At the r2SCAN level, Zr3O (P6322) shows an a-axis length of 5.652 Å, a length of lattice vector c of 5.197 Å, a ρ_calc of 6.691 g cm⁻³, a mean distance to the closest neighbouring atom of 2.274 Å, a min. Zr–1NN distance of 2.274 Å and a d_max from Zr to its first coordination shell of 2.274 Å. In experiments on Zr3O (P6322), a = 5.617, c = 5.185 Å (powder, doped, neutron diffraction).
At the HSE06 level, Hg2Mg3SeTe4 (R3m, no. 160) ((0001)-plane biaxial strain: +2%) shows an a-axis length of 4.630 Å, a length of lattice vector c of 54.48 Å, a ρ_calc of 5.238 g cm⁻³, a mean distance to the closest neighbouring atom of 2.781 Å, a min. Mg–1NN distance of 2.731 Å and a d_max from Mg to its first coordination shell of 2.812 Å.
At the r2SCAN level, intermetallic Nb6MoPd (Fmmm, no. 69) shows an a-axis length of 6.499 Å, a unit-cell parameter b of 6.502 Å, a length of lattice vector c of 13.10 Å, a ρ_calc of 9.118 g cm⁻³ and a mean distance to the closest neighbouring atom of 2.811 Å.
At the PBEsol level, Hf5Te6Se2 (C2/m, no. 12) shows an a-axis length of 13.12 Å, a unit-cell parameter b of 7.857 Å, a length of lattice vector c of 9.330 Å, a ρ_calc of 8.659 g cm⁻³, a mean distance to the closest neighbouring atom of 2.742 Å and an angle between the a and c axes of the conventional cell of 133.6 deg.
At the r2SCAN level, Ru2Hf2C3 (C2/m) (+2.25% uniaxial strain along [001]) shows an a-axis length of 10.59 Å, a unit-cell parameter b of 3.211 Å, a length of lattice vector c of 5.459 Å, a ρ_calc of 11.25 g cm⁻³, a mean distance to the closest neighbouring atom of 2.126 Å and a min. Hf–1NN distance of 2.282 Å.
At the PBEsol level, ScPb2TaO6 (scandium lead tantalum oxide) (I4/m, no. 87) shows an a-axis length of 5.680 Å, a length of lattice vector c of 8.172 Å, a ρ_calc of 9.277 g cm⁻³ and a mean distance to the closest neighbouring atom of 2.127 Å.
According to r2SCAN, CuScF4 (copper scandium fluoride) (P-43m, no. 215) (under 4 GPa) has an a-axis length of 4.471 Å, a ρ_calc of 3.428 g cm⁻³ and a mean distance to the closest neighbouring atom of 1.912 Å.
At the r2SCAN level, intermetallic TiMo3 (Fm-3m, no. 225) shows an a-axis length of 6.297 Å, a ρ_calc of 8.932 g cm⁻³, a mean distance to the closest neighbouring atom of 2.727 Å, a min. Ti–1NN distance of 2.727 Å and a d_max from Ti to its first coordination shell of 2.727 Å.
According to r2SCAN, SrIrGaO6 (strontium iridium gallium oxide) (P312, no. 149) has an a-axis length of 5.166 Å, a length of lattice vector c of 5.360 Å, a ρ_calc of 5.971 g cm⁻³ and a mean distance to the closest neighbouring atom of 1.984 Å.
According to PBEsol, intermetallic IrRhZnGa (F-43m, no. 216) has an a-axis length of 5.982 Å, a ρ_calc of 13.35 g cm⁻³ and a mean distance to the closest neighbouring atom of 2.590 Å.
At the HSE06 level, Cd3Be2SSe4 (I-4m2, no. 119) ((001)-plane biaxial strain: -3%) shows an a-axis length of 3.820 Å, a length of lattice vector c of 30.56 Å, a ρ_calc of 5.237 g cm⁻³, a mean distance to the closest neighbouring atom of 2.416 Å, a min. Se–1NN distance of 2.259 Å and a d_max from Se to its first coordination shell of 2.605 Å.
According to r2SCAN, MnCu2SiSSe3 (Cm, no. 8) has an a-axis length of 7.860 Å, a unit-cell parameter b of 7.882 Å, a length of lattice vector c of 6.623 Å, a ρ_calc of 4.788 g cm⁻³, a mean distance to the closest neighbouring atom of 2.273 Å and an angle between the a and c axes of the conventional cell of 125.9 deg.
At the r2SCAN level, intermetallic Hf2Ti2MoIr3 (I-4m2, no. 119) ((001)-plane biaxial strain: +0.5%) shows an a-axis length of 4.559 Å, a length of lattice vector c of 12.56 Å, a ρ_calc of 14.32 g cm⁻³, a mean distance to the closest neighbouring atom of 2.761 Å, a min. Ti–1NN distance of 2.761 Å and a d_max from Ti to its first coordination shell of 3.224 Å.
According to r²SCAN+rVV10, TiZrSe2Te2 (P-3m1, no. 164) has an a-axis length of 3.760 Å, a length of lattice vector c of 12.80 Å, a ρ_calc of 5.849 g cm⁻³ and a mean distance to the closest neighbouring atom of 2.738 Å.
According to r2SCAN, HfTi3Si4 (hafnium titanium silicide) (Pmmm, no. 47) has an a-axis length of 3.696 Å, a unit-cell parameter b of 4.302 Å, a length of lattice vector c of 7.641 Å, a ρ_calc of 5.939 g cm⁻³ and a mean distance to the closest neighbouring atom of 2.640 Å.
At the PBEsol level, intermetallic Ir5CoAl4 (P4/mmm, no. 123) (under 5 GPa) shows an a-axis length of 2.953 Å, a length of lattice vector c of 14.88 Å, a ρ_calc of 14.44 g cm⁻³, a mean distance to the closest neighbouring atom of 2.546 Å, a min. Al–1NN distance of 2.527 Å and a d_max from Al to its first coordination shell of 3.017 Å.
At the PBEsol level, EuCu2Si2 (I4/mmm) (at 4 GPa) shows an a-axis length of 3.972 Å, a length of lattice vector c of 9.744 Å, a ρ_calc of 7.241 g cm⁻³, a mean distance to the closest neighbouring atom of 2.487 Å, a min. Cu–1NN distance of 2.355 Å and a d_max from Cu to its first coordination shell of 2.355 Å. Experimentally, EuCu2Si2 (ThCr2Si2 type, I4/mmm) at ambient pressure has a = 4.055, c = 9.918 Å (powder, 300 K, X-ray diffraction).
At the r2SCAN level, AgAl2Te4 (silver aluminum telluride) (P-42m, no. 111) shows an a-axis length of 5.772 Å, a length of lattice vector c of 6.716 Å, a ρ_calc of 4.988 g cm⁻³ and a mean distance to the closest neighbouring atom of 2.653 Å.
At the r2SCAN level, La4Ge2SSe (Cmmm, no. 65) shows an a-axis length of 8.698 Å, a unit-cell parameter b of 12.26 Å, a length of lattice vector c of 4.347 Å, a ρ_calc of 5.820 g cm⁻³, a mean distance to the closest neighbouring atom of 3.051 Å and a min. La–1NN distance of 3.036 Å.
At the r²SCAN+D3(BJ) level, Mo2WS2Se2Te2 (P3m1, no. 156) ((0001)-plane biaxial strain: -2%) shows an a-axis length of 3.254 Å, a length of lattice vector c of 20.60 Å, a ρ_calc of 7.501 g cm⁻³, a mean distance to the closest neighbouring atom of 2.539 Å, a min. Te–1NN distance of 2.678 Å and a d_max from Te to its first coordination shell of 2.679 Å.
At the HSE06 level, ZrSiS4 (I41/amd, no. 141) (under 2 GPa) shows an a-axis length of 8.223 Å, a length of lattice vector c of 7.304 Å, a ρ_calc of 3.329 g cm⁻³, a mean distance to the closest neighbouring atom of 2.190 Å, a min. S–1NN distance of 2.100 Å and a d_max from S to its first coordination shell of 2.100 Å.
At the r²SCAN+D3(BJ) level, C14H16N2S6 (P-1, no. 2) (under 4 GPa) shows an a-axis length of 4.123 Å, a unit-cell parameter b of 9.154 Å, a length of lattice vector c of 9.602 Å, a ρ_calc of 1.896 g cm⁻³ and a mean distance to the closest neighbouring atom of 1.238 Å.
According to r2SCAN, intermetallic Au8In2Bi (P-1, no. 2) ((100)-plane biaxial strain: -0.8%) has an a-axis length of 5.347 Å, a unit-cell parameter b of 5.674 Å, a length of lattice vector c of 7.953 Å, a ρ_calc of 14.98 g cm⁻³, a mean distance to the closest neighbouring atom of 2.833 Å and a min. Au–1NN distance of 2.750 Å.
According to r2SCAN, YLu5Ru4Ni2 (I4/mmm) has an a-axis length of 4.720 Å, a length of lattice vector c of 19.62 Å, a ρ_calc of 11.29 g cm⁻³ and a mean distance to the closest neighbouring atom of 2.845 Å.